Simulation summary

## Ni2Cu3Al2 [R3m, #160], (0001)-plane biaxial strain: -2%
EAM (force field) results
remark: doubtful: it relaxed to a cell whose proportions differ from the given one's by over 8%
volume: 13 Å³ per atom

## BaPI [Cc, #9]
PW91 results
volume: 37 Å³ per atom

## HfWO5 [Pmn2_1, #31], (010)-plane biaxial strain: -2%
PET-OMat-S (machine-learned potential) results
volume: 14 Å³ per atom

## TbFeB4 [Pbam, #55]
PBE results
volume: 10 Å³ per atom

## ZrTi3O8 [C222, #21]
PBE results
volume: 12 Å³ per atom

## 24R-SiC
PBE results
volume: 10 Å³ per atom
measured: volume = 10.37 Å³/atom (24-layer polytype, diffraction)

## YNbO4 [P2/c, #13], (010)-plane biaxial strain: -0.75%
PBE results
volume: 12 Å³ per atom
measured: unstrained YNbO4 (C2/c): volume = 12.36 Å³/atom (diffraction)

## smithsonite (ZnCO3) [R-3c], +1% biaxial strain in the (0001) plane
PBEsol results
volume: 9 Å³ per atom
measured: unstrained ZnCO3 (R-3c): volume = 9.39 Å³/atom (diffraction)